DFT results

ZnCuBa$_4$ in P4/mmm; r²SCAN; density 4.444 g/cm³; mean distance to the nearest neighbour 3.443 Å; lattice constant a 4.072 Å; lattice constant c 15.29 Å; mean distance from the Cu site to its 8 nearest neighbours 3.418 Å
Zn$_4$BeS$_4$Se in R3m; r²SCAN; density 4.135 g/cm³; mean distance to the nearest neighbour 2.279 Å; lattice constant a 3.777 Å; lattice constant c 46.59 Å; mean distance from the Be site to its 4 nearest neighbours 2.227 Å
Zn$_2$IrY$_3$ in P4/mmm; r²SCAN; density 7.515 g/cm³; mean distance to the nearest neighbour 3.011 Å; lattice constant a 3.516 Å; lattice constant c 10.54 Å; mean distance from the Ir site to its 8 nearest neighbours 2.970 Å
zircon-type BNbO$_4$; r²SCAN; density 5.229 g/cm³; mean distance to the nearest neighbour 1.564 Å; lattice constant a 6.238 Å; lattice constant c 5.474 Å; mean distance from the Nb site to its 8 nearest neighbours 2.074 Å [lab value: density = 5.27 g/cm³ (zircon type, X-ray density), a = 6.214, c = 5.476 Å (diffraction)]
L12 CuPd$_3$; r²SCAN; density 11.25 g/cm³; mean distance to the nearest neighbour 2.714 Å; lattice constant a 3.838 Å; mean distance from the Cu site to its 12 nearest neighbours 2.714 Å
trigonal dititanium carbide in R$\bar{3}$m; r²SCAN; density 4.521 g/cm³; mean distance to the nearest neighbour 2.109 Å; lattice constant a 3.078 Å; lattice constant c 14.47 Å; shortest distance from Ti to another atom 2.109 Å
Al$_4$NbHf in F$\bar{4}$3m; r²SCAN; density 6.399 g/cm³; mean distance to the nearest neighbour 2.735 Å; lattice constant a 7.329 Å; mean distance from the Hf site to its 16 nearest neighbours 3.072 Å
BaSrAg2Se3 in Cm; HSE06; density 5.862 g/cm³; mean distance to the nearest neighbour 2.855 Å; lattice constant a 16.13 Å; lattice constant b 4.355 Å; lattice constant c 12.83 Å; β of the conventional cell 121.6 °
ordered VNi$_2$Al$_{0.5}$Ga$_{2.5}$ in I4/mmm; r²SCAN; density 7.890 g/cm³; mean distance to the nearest neighbour 2.524 Å; lattice constant a 3.854 Å; lattice constant c 20.19 Å; mean distance from Al to its 13 nearest neighbours 2.608 Å; mean distance from Ga to its 13 nearest neighbours 2.667 Å
Cs$_2$Te (caesium telluride) in Fm$\bar{3}$m; HSE06; density 3.630 g/cm³; mean distance to the nearest neighbour 3.881 Å; lattice constant a 8.962 Å; mean distance from the Te site to its 8 nearest neighbours 3.881 Å [lab value: Cs2Te (Pnma): density = 4.3 g/cm³ (pycnometric)]
ZnPtHf$_4$ in P4/mmm; r²SCAN; density 13.91 g/cm³; mean distance to the nearest neighbour 2.881 Å; lattice constant a 3.268 Å; lattice constant c 10.90 Å; mean distance from the Zn site to its 8 nearest neighbours 2.892 Å
Y$_3$Sc$_4$N$_7$ in R3m; r²SCAN; density 5.059 g/cm³; mean distance to the nearest neighbour 2.324 Å; lattice constant a 3.306 Å; lattice constant c 56.66 Å; mean distance from the Y site to its 6 nearest neighbours 2.392 Å
ordered Ba$_{1.5}$Sr$_{0.5}$BiInS$_5$ in Cm; r²SCAN; density 4.984 g/cm³; mean distance to the nearest neighbour 2.684 Å; lattice constant a 18.31 Å; lattice constant b 4.167 Å; lattice constant c 12.82 Å; β of the conventional cell 90.70 °
Au$_5$Ta in C2/m; r²SCAN; density 18.30 g/cm³; mean distance to the nearest neighbour 2.818 Å; lattice constant a 9.216 Å; lattice constant b 3.639 Å; lattice constant c 6.673 Å; β of the conventional cell 109.1 °
Cd$_2$MgSb$_2$ in P$\bar{3}$m1; r²SCAN; density 6.117 g/cm³; mean distance to the nearest neighbour 2.939 Å; lattice constant a 4.560 Å; lattice constant c 7.427 Å; mean distance from the Sb site to its 7 nearest neighbours 2.993 Å
Ni$_2$LiGe in Immm; r²SCAN; density 7.382 g/cm³; mean distance to the nearest neighbour 2.431 Å; mean distance from Ni to its 8 nearest neighbours 2.432 Å